Computed values

Q: What does r2SCAN+U give for TiFeF<sub>6</sub> in P-1, #2?
A: The largest atomic moment is 3.48 μB, the magnetisation is 0.00 T and the lead of parallel spins over the best other order is -1 meV per magnetic atom.

Q: What does r2SCAN+U give for MgNb2O6 in P3?
A: The net magnetic moment is 0.00 μB/atom.

Q: What does r²SCAN give for TiMgAc<sub>2</sub>O<sub>6</sub> in R-3, #148?
A: The density is 8.14 g/cm³, the energy above competing phases is -58 meV/atom and the cohesive energy is 6.61 eV/atom.

Q: What does PBEsol against the same mixture give for SrInGaO4 in Pnma (compare: mixture)?
A: The energy in PBEsol above the mixture of its competing phases is 9 meV per atom.

Q: What does HSE give for fluorite UO<sub>2</sub>?
A: The theoretical least direct gap is 2.43 eV.
Experiment gives it a band gap of 2.0 eV (fluorite).

Task: estimate the r2SCAN+U result for Mn<sub>3</sub>Ca<sub>2</sub>Sr<sub>2</sub>O<sub>9</sub> in Imm2, #44.
Answer: theoretical band gap 1.66 eV

Q: What does PBEsol+DMFT at 600 K, paramagnetic give for V<sub>2</sub>Y<sub>2</sub>O<sub>3</sub>Se<sub>2</sub> in I4/mmm, #139 (double counting: following, kelvin: 600)?
A: The gap of the paramagnet by DMFT is 0.8 eV, the paramagnet's largest lasting local moment along one axis by DMFT is 2.7 μB and the largest instantaneous local moment along one axis by DMFT is 2.90 μB.

Task: estimate the r²SCAN result for Al<sub>3</sub>CuPd<sub>2</sub>Hf<sub>3</sub> in P-62m, #189.
Answer: density 9.74 g/cm³, energy above competing phases 9 meV/atom, cohesive energy 5.30 eV/atom and states at Fermi level 0.40 per eV per atom